DFT results

When unstrained Rb2KVF6 (Fm-3m) is measured, the volume is 17.36 Å³/atom (diffraction). Within DFT (PBE), Rb2KVF6 (Fm-3m, No. 225) (-2.4% strain applied along the [111] axis) is found to have an average volume per atom of 17.8 Å³ per atom. MnFePt6 (Fm-3m) was studied in r2SCAN meta-GGA, where its average volume per atom equals 14.8 Å³ per atom. Within DFT (PBE), CsNdTe2 (R-3m) is found to have a net magnetization of 0.75 Bohr magnetons per atom. Within DFT (PBEsol), ordered CsPbCl1.5I0.5Br (Pmm2, No. 25) (+1% biaxial strain parallel to (001)) is found to have an average volume per atom of 40.0 Å³ per atom. In experiments on LaSn3 (Pm-3m), the volume is 27.34 Å³/atom (diffraction). L12 LaSn3 was studied in MACE-MPA-0 (machine-learned potential), where its average volume per atom equals 27.7 Å³ per atom. Within DFT-LDA, SnS2 (I-42d, No. 122) (biaxially strained by -4.5% in the (100) plane, cell otherwise fixed) is found to have an E_strain of 25.62 meV atom⁻¹ and a ⟨σ_∥⟩ (tension positive) of -3.844 GPa. Within DFT (PBEsol), ordered Mg0.25Cd0.5Zn0.25S (P3m1, No. 156) (-0.8% strain applied along the [11-20] axis) is found to have a length of lattice vector a of 4.008 Å, a cell parameter along the c axis of 26.31 Å, a mass per unit volume of 4.040 g/cm3, a mean NN distance of 2.425 Å, a minimum first-shell coordination distance d_min of Cd of 2.492 Å and a distance from cadmium to the furthest atom in its first coordination sphere of 2.523 Å. Within optB88-vdW, ordered Al0.5In0.5GaO3 (R3, No. 146) (remark: doubtful) is found to have a harmonic average of the effective mass of holes over crystal directions of 1.637 m0. Within PBE+D3(BJ), ordered WS1.5Se0.5 (P3m1, No. 156) is found to have an ε(0) of 12.2. Within DFT (PBEsol), VTaO4 (P-4m2, No. 115) (P = 4.5 GPa) is found to have a net magnetization of 0.33 Bohr magnetons per atom. MoNbAg2Al4 (Pmm2) (-2.4% biaxial strain in the (100) plane) was studied in DFT-LDA, where its D(E) averaged from about 0.2 eV below to about 0.2 eV above E_F equals 0.619 states/eV per atom. ordered Cd0.5Zn0.5Se (R3m, No. 160) (+1.5% biaxial strain parallel to (0001)) was studied in SevenNet-l3i5 (machine-learned potential), where its E_strain equals 3.119 meV atom⁻¹ and its ⟨σ_∥⟩ (tension positive) equals 1.236 GPa.